Computed values

According to DFT (PBE), Pd2As (space group Cmc21) (-1.5% biaxial strain in the (001) plane) has a density of states N(E) averaged over approximately EF ± 0.4 eV of 0.385 states/eV per atom, a strain-induced change in total energy of 2.997 meV atom⁻¹ and a mean in-plane normal stress in the tension-positive convention of -2.072 GPa.
According to r2SCAN meta-GGA, lutetium orthoniobate (space group P4̄m2) has a crystal density of 8.212 g/cc, a mean NN distance of 2.064 Å, an a-axis lattice constant of 3.546 Å, a c-axis lattice parameter of 5.336 Å and a ⟨d⟩ from the Lu site to its 4 NNs of 2.129 Å.
According to MACE-MPA-0 (machine-learned potential), ordered W₀.₅Mo₀.₅N (space group C2/m) (-0.5% strain applied along the [010] axis) has an atomic volume of 9.9 Å3/atom.
According to PET-OMat-S (machine-learned potential), CoCu₂Al (space group Immm) has a Voigt–Reuss–Hill shear modulus of 37.54 GPa, an E_VRH of 103.9 GPa, a Poisson's ratio (Voigt–Reuss–Hill average) of 0.384, a polycrystalline longitudinal sound velocity of 5.188 km/s, a speed of sound (shear waves, polycrystal) of 2.250 km/s and a θD from the mean sound velocity of 331.2 K.
According to PBEsol+D3, ordered Cd₀.₅Zn₀.₅Te (space group P3m1) (under biaxial strain of +1.5% in the (0001) plane) has a theoretical Eg^dir of 1.067 eV.
At the GW (G0W0 from PBEsol) level, Sc₂Ge₂Se₅ (space group P3̄m1) shows a theoretical Eg^dir of 1.069 eV.
According to DFT (PBE), Au₂PbPSb (space group Amm2) (under biaxial strain of +1.5% in the (001) plane) has an atomic volume of 27.2 Å3/atom.
At the SCAN level, SnSi₁₃ (space group R3) shows a heat of formation of 0.04 eV atom⁻¹.
According to PET-OMat-S (machine-learned potential), Ni₆CSi₂ (space group P6̄2m) has a lowest Γ-point phonon frequency excluding acoustic modes (imaginary reported as negative) of 142.2 cm^-1.
At the PBE+U level, Ba3MnNbO7 (space group Aea2) shows an atomic volume of 15.3 Å3/atom.
According to HSE06 hybrid DFT, cubic perovskite potassium metaniobate has a theoretical band gap of 2.76 eV.
According to DFT (PBE), ordered Pb₄CdS₂.₅Te₂.₅ (space group Cm) (+2% strain applied along the [100] axis) has a theoretical Eg^dir of 0.964 eV.
At the PBE+U level, SrMn₂P₂O₈ (space group P3̄) shows a heat of formation of -2.81 eV atom⁻¹.
At the RPBE level, a freestanding sheet of TiSSe (remark: doubtful) shows a workfunction of 5.31 eV.
At the TPSS level, ordered Hf₀.₅Zr₀.₅S₂ (space group Pc) shows a theoretical Eg^dir of 1.372 eV.
According to PBEsol+SOC, zincblende magnesium telluride has a theoretical Eg^dir of 2.049 eV. In experiments on it, the band gap is 3.5 eV (quoted in the Experimental column of Table 1).
At the DFT (PBEsol) level, ZrW₂N₃ (space group P3̄m1) shows a heat of formation of -0.66 eV atom⁻¹.
At the PBE+D3(BJ) level, AsTaF₈ (space group Cmmm) (under an applied pressure of 1 GPa) shows an atomic volume of 14.4 Å3/atom.
At the r2SCAN meta-GGA level, FePdNi₂ (space group R3m) shows a theoretical band gap of 0.00 eV.
According to MACE-MPA-0 (machine-learned potential), Pb2SnHfO6 (space group P4/mmm) has a Voigt–Reuss–Hill shear modulus of 79.32 GPa, an E_VRH of 203.9 GPa, a single-crystal elastic constant C11 of 265.8 GPa, a single-crystal elastic constant C12 of 119.1 GPa, a single-crystal elastic constant C13 of 94.68 GPa and a single-crystal elastic constant C33 of 277.8 GPa.
According to DFT (PBEsol), monoclinic barium bismuth oxide (space group C2/m) (under biaxial strain of -1.2% in the (010) plane) has a density of states N(E) averaged over approximately EF ± 0.2 eV of 0.037 states/eV per atom, a strain-induced change in total energy of 3.577 meV atom⁻¹ and a mean in-plane normal stress in the tension-positive convention of -2.734 GPa.
According to r2SCAN+rVV10, GaBN₂ (space group Pmm2) (under an applied pressure of 4.5 GPa) has an a-axis lattice constant of 2.759 Å, a lattice parameter b of 5.879 Å, a c-axis lattice parameter of 5.050 Å, a crystal density of 4.402 g/cc, a mean NN distance of 1.535 Å and a shortest N–neighbor distance in the first coordination shell of 1.397 Å.
According to HSE06@PBE, SeO2 (space group Pmc21) has a theoretical band gap of 4.98 eV.
At the RPBE level, PbSi2 (space group Cm) (on the lattice of SnSi2) shows a density of states N(E) averaged over approximately EF ± 0.4 eV of 0.178 states/eV per atom.
At the SCAN level, a freestanding sheet of aurous chloride (-1% equibiaxial in-plane strain) (remark: doubtful: the differences between the cells may be largely numerical noise or rounding) shows an electron effective mass m* of 3.04 m_0.
According to DFT (PBE), WFeCo₂P₂ (space group Pmc2₁) has an a-axis lattice constant of 3.597 Å, a lattice parameter b of 6.663 Å, a c-axis lattice parameter of 5.830 Å, a crystal density of 9.969 g/cc, a mean NN distance of 2.235 Å and a shortest Co–neighbor distance in the first coordination shell of 2.144 Å.
According to DFT-LDA, Ga7As2Sb5 (space group R3m) has an atomic volume of 26.2 Å3/atom.
At the r2SCAN meta-GGA level, B2 FeCo (space group Pm3̄m) shows a density of states N(E) averaged over approximately EF ± 0.2 eV of 0.319 states/eV per atom, a Fermi velocity averaged over the Fermi surface of 7.026 10⁵ m/s, a spin polarisation of the electronic states near the Fermi level of -18.74 % and a highest spin magnetic moment among all atomic sites of 3.079 μ_B. Experiment gives it an ordered moment of 2.9 μB (for Fe).
At the DFT (PBEsol) level, ordered Sn₀.₅Ge₀.₂₅Si₀.₂₅ (space group Pmm2) (-1.5% strain applied along the [100] axis) (remark: doubtful) shows a density of states N(E) averaged over approximately EF ± 0.2 eV of 0.088 states/eV per atom.
At the DFT (PBE) level, ScNbCl₈ (space group P2) (remark: doubtful) shows an electron effective mass m* of 3.28 m_0.
According to SCAN, YLuO₃ (space group P3m1) ((0001)-plane biaxial strain: -3%, cell clamped out of plane) (remark: doubtful) has an electron effective mass m* of 0.83 m_0.
According to DFT (PBEsol), a freestanding sheet of Sn₃ZnO₄ (remark: doubtful) has an ionization energy of 5.35 eV.